{"formula": "TaCo5Zn4", "sg": "P4/mmm", "case": "on the lattice of TaPd5Zn4", "xc": "HSE06", "DOS near EF (about ±0.2 eV) [states/eV per atom]": 0.356, "spin polarization P close to the Fermi level [%]": -8.64, "max. atomic spin moment ms [μ_B]": 1.963}
{"formula": "NbW₃Se₇Te", "sg": "No. 156", "case": "+3% uniaxial deformation along [11̄00], cell otherwise fixed", "xc": "HSE12", "DOS near EF (about ±0.4 eV) [states/eV per atom]": 0.169}
{"formula": "Ni₅AlSe₂", "sg": "No. 139", "case": "+2.25% equibiaxial strain in (001), other strain components zero", "xc": "r2SCAN+rVV10", "DOS near EF (about ±0.2 eV) [states/eV per atom]": 0.557, "strain-induced change in total energy [meV atom⁻¹]": 7.257, "mean in-plane stress (negative in compression) [GPa]": 3.599}
{"formula": "Ga2AlB2As5", "sg": "P1", "case": "Cm order with 42% unlike pairs", "xc": "HSE06", "calculated Eg [eV]": 1.2}
{"formula": "Li₃VO₄", "sg": "No. 13", "xc": "SOGGA11", "remark": "doubtful: it includes the strain energy of another functional's geometry", "enthalpy of formation [eV per atom]": -2.1}
{"formula": "Mg2Nb3O8", "sg": "C2/m", "xc": "PBEsol+DMFT", "calculated Eg [eV]": 0.0}
{"formula": "Sr₄Au₃Sb", "sg": "No. 139", "case": "(001) in-plane biaxial strain of +1%", "xc": "HSE06", "DOS near EF (about ±0.2 eV) [states/eV per atom]": 0.463, "strain-induced change in total energy [meV atom⁻¹]": 1.776, "mean in-plane stress (negative in compression) [GPa]": 0.800}
{"formula": "Mn₃ZnC₂", "sg": "No. 194", "case": "magnetic ordering: ferromagnetic", "xc": "r²SCAN", "remark": "doubtful", "enthalpy of formation [eV per atom]": -0.1}
{"formula": "V5Co", "sg": "Cmmm", "xc": "PET-OMat-S (machine-learned potential)", "bulk modulus [GPa]": 189}
{"formula": "CaAu2GeS2Se2", "sg": "C2", "xc": "LDA", "remark": "doubtful: it includes the strain energy of another functional's geometry", "enthalpy of formation [eV per atom]": -0.6}
{"formula": "C₄HClN₂S₂", "sg": "No. 14", "case": "external pressure of 0.5 GPa", "xc": "HSE06+D3(BJ)", "volume [Å³/atom]": 16, "lab value": "C4HClN2S2 (P21/c) at ambient pressure: volume 16.40 Å³/atom (100 K, diffraction)"}
{"formula": "Li₆UO₆", "sg": "No. 166", "xc": "PBEsol", "volume [Å³/atom]": 11, "lab value": "volume 11.35 Å³/atom (diffraction)"}
{"formula": "InGaSSe", "sg": "Pmn21", "case": "+2% biaxial strain in the (001) plane, other dimensions held", "xc": "GLLB-SC", "remark": "doubtful", "CBM effective mass [m_e]": 0.46}
{"formula": "Fe₂GaSi", "sg": "No. 123", "xc": "MACE-MPA-0 (machine-learned potential)", "second-order elastic constant C44 [GPa]": 121.2, "polycrystalline Poisson's ratio ν (Hill average)": 0.282, "aggregate compressional wave velocity VP [km s⁻¹]": 6.411, "polycrystalline transverse sound velocity [km s⁻¹]": 3.530, "Debye temperature from elastic constants [K]": 523.9}
{"formula": "TaMo₂", "sg": "No. 227", "xc": "PBEsol", "polycrystalline Poisson's ratio ν (Hill average)": 0.396, "aggregate compressional wave velocity VP [km s⁻¹]": 5.130, "polycrystalline transverse sound velocity [km s⁻¹]": 2.127, "Debye temperature from elastic constants [K]": 280.6}
{"formula": "Hf₃CdC₂", "sg": "No. 194", "xc": "PET-MAD-S 1.6 (machine-learned potential)", "bulk modulus [GPa]": 141}
{"formula": "Ba4MgIn3", "sg": "R-3m", "xc": "HSE06", "DOS near EF (about ±0.2 eV) [states/eV per atom]": 0.662}
{"formula": "Li₂MnCl₄", "sg": "No. 121", "xc": "LDA", "bulk modulus [GPa]": 18}
{"formula": "PtAgCuAl", "sg": "No. 47", "case": "shear strain of +2.25% between the [010] and [100] directions", "xc": "r²SCAN", "average distance from each atom to its closest neighbor [Å]": 2.610, "d_min(Al–first shell) [Å]": 2.610, "d_max from Al to its first coordination shell [Å]": 2.836}
{"formula": "MoAg", "sg": "No. 221", "xc": "RPA@r2SCAN", "enthalpy of formation [eV per atom]": 0.9}
{"formula": "ordered Cd₀.₂₅Hg₀.₇₅Te", "sg": "No. 38", "xc": "optB88-vdW", "remark": "doubtful: it includes the strain energy of another functional's geometry", "enthalpy of formation [eV per atom]": -0.1}
{"formula": "C₆Al₂Cl₁₀N₂S₄", "sg": "No. 2", "case": "-2% uniaxial deformation along [001]", "xc": "r2SCAN+D4", "remark": "doubtful", "directionally averaged hole effective mass (harmonic mean) [m_e]": 2.632}
{"formula": "Ba₃HfSnO₇", "sg": "No. 107", "xc": "DD-RSH-CAM", "calculated Eg [eV]": 5.7}
{"formula": "Zr₃CrAl₂C₂", "sg": "No. 156", "xc": "PET-OMat-S (machine-learned potential)", "volume [Å³/atom]": 16}